Simulation summary

Task: estimate the DFT-PBEsol result for MgZrAu [#129].
Answer: elastic stiffness constant C33 77.12 GPa, elastic stiffness constant C44 65.75 GPa, ν_H 0.271, longitudinal wave velocity of the polycrystalline aggregate 3.843 km/s, aggregate shear-wave velocity V_S 2.155 km/s and Debye temperature from elastic constants 264.2 K

Task: estimate the DFT-PBEsol result for LaTaO₄ [#141].
Answer: elastic stiffness constant C33 252.9 GPa, elastic stiffness constant C44 29.65 GPa, ν_H 0.363, longitudinal wave velocity of the polycrystalline aggregate 5.040 km/s, aggregate shear-wave velocity V_S 2.334 km/s and Debye temperature from elastic constants 308.9 K

Task: estimate the DFT-PBEsol result for AgCu₂AsSe₄ [#111].
Answer: elastic stiffness constant C33 52.01 GPa, elastic stiffness constant C44 18.63 GPa, ν_H 0.344, longitudinal wave velocity of the polycrystalline aggregate 3.145 km/s and Debye temperature from elastic constants 189.2 K

Q: What does DFT-PBEsol give for In₄GaN₄As [#119]?
A: The elastic stiffness constant C33 is 143.1 GPa, the elastic stiffness constant C44 is 28.75 GPa, the ν_H is 0.378, the Vickers hardness (empirical model) is 4.646 GPa, the longitudinal wave velocity of the polycrystalline aggregate is 4.873 km/s and the aggregate shear-wave velocity V_S is 2.160 km/s.

Task: estimate the DFT-PBEsol result for BaF2 [P4/nmm].
Answer: elastic stiffness constant C33 119.2 GPa, elastic stiffness constant C44 20.20 GPa, ν_H 0.330, longitudinal wave velocity of the polycrystalline aggregate 3.950 km/s, aggregate shear-wave velocity V_S 1.988 km/s and Debye temperature from elastic constants 254.9 K
In experiments on BaF2 (Fm-3m), the Debye temperature is 282 K (from elastic constants, ultrasonic elastic constants at low temperature). In experiments on BaF2 (fluorite, Fm-3m), the longitudinal speed of sound is 4.35 km/s (polycrystal) and the transverse speed of sound is 2.284 km/s (298 K, Hill average, pulse superposition). In experiments on BaF2 (phase not stated), the Poisson's ratio is 0.31 (195 K, Hill average of single-crystal elastic constants).

Task: estimate the DFT-r2SCAN result for BaAu₃Cu₂ [#191].
Answer: elastic stiffness constant C33 152.7 GPa, elastic stiffness constant C44 34.41 GPa, ν_H 0.385, longitudinal wave velocity of the polycrystalline aggregate 3.174 km/s, aggregate shear-wave velocity V_S 1.372 km/s and Debye temperature from elastic constants 170.1 K

Task: estimate the DFT-PBEsol result for Sr₄As₂O [#107].
Answer: elastic stiffness constant C33 91.36 GPa, elastic stiffness constant C44 29.55 GPa, ν_H 0.227, longitudinal wave velocity of the polycrystalline aggregate 4.595 km/s, aggregate shear-wave velocity V_S 2.730 km/s and Debye temperature from elastic constants 300.6 K

Q: What does DFT-PBEsol give for Ca₂SiO₄ [#139] (at 16 GPa)?
A: The elastic stiffness constant C33 is 441.6 GPa, the elastic stiffness constant C44 is 110.2 GPa, the ν_H is 0.269, the longitudinal wave velocity of the polycrystalline aggregate is 9.919 km/s, the aggregate shear-wave velocity V_S is 5.574 km/s and the Debye temperature from elastic constants is 864.3 K.

Task: estimate the DFT-PBEsol result for ZnInPTe [R3m] (on the lattice of ZnInPSe).
Answer: elastic stiffness constant C33 137.8 GPa, elastic stiffness constant C44 18.55 GPa, ν_H 0.374, longitudinal wave velocity of the polycrystalline aggregate 4.593 km/s, aggregate shear-wave velocity V_S 2.060 km/s and Debye temperature from elastic constants 239.7 K

Q: What does DFT-PBEsol give for TiCu₂Al₅ [#139]?
A: The elastic stiffness constant C33 is 164.3 GPa, the elastic stiffness constant C44 is 93.94 GPa, the ν_H is 0.260, the longitudinal wave velocity of the polycrystalline aggregate is 6.845 km/s, the aggregate shear-wave velocity V_S is 3.896 km/s and the Debye temperature from elastic constants is 532.6 K.

Task: estimate the DFT-PBEsol result for Hf₂Co [#140] (constrained to the Ta₂Co lattice).
Answer: elastic stiffness constant C33 280.6 GPa, elastic stiffness constant C44 23.78 GPa, ν_H 0.439, longitudinal wave velocity of the polycrystalline aggregate 4.172 km/s, aggregate shear-wave velocity V_S 1.373 km/s and Debye temperature from elastic constants 188.4 K

Task: estimate the DFT-PBEsol result for MgCdZn₄Te₆ [#156].
Answer: elastic stiffness constant C33 88.48 GPa, elastic stiffness constant C44 14.67 GPa, ν_H 0.322, longitudinal wave velocity of the polycrystalline aggregate 3.602 km/s, aggregate shear-wave velocity V_S 1.844 km/s and Debye temperature from elastic constants 198.3 K

Task: estimate the DFT-r2SCAN result for Al3NiPt [P3m1].
Answer: elastic stiffness constant C33 317.1 GPa, elastic stiffness constant C44 93.24 GPa, ν_H 0.260, longitudinal wave velocity of the polycrystalline aggregate 6.014 km/s, aggregate shear-wave velocity V_S 3.426 km/s and Debye temperature from elastic constants 461.9 K

Task: estimate the DFT-PBEsol result for NaAlSiO4 [I-4].
Answer: elastic stiffness constant C33 86.33 GPa, elastic stiffness constant C44 36.16 GPa, ν_H 0.254, longitudinal wave velocity of the polycrystalline aggregate 6.378 km/s, aggregate shear-wave velocity V_S 3.660 km/s and Debye temperature from elastic constants 508.9 K
When NaAlSiO4 (nepheline, P63) is measured, the Poisson's ratio is 0.24 (natural mineral, Southeast Tuva).

Q: What does DFT-PBEsol give for CdGd₃O [#166]?
A: The elastic stiffness constant C33 is 138.6 GPa, the elastic stiffness constant C44 is 51.36 GPa, the highest phonon frequency at q = 0 for the cell used in the calculation is 385.6 cm⁻¹, the maximum local spin moment is 6.947 μB, the ν_H is 0.251 and the longitudinal wave velocity of the polycrystalline aggregate is 3.960 km/s.

Task: estimate the DFT-r2SCAN result for Cs₂AgCoCl₆ [#164] (constrained to the Rb₂AgCoCl₆ lattice).
Answer: elastic stiffness constant C33 33.95 GPa, elastic stiffness constant C44 1.32 GPa and ν_H 0.326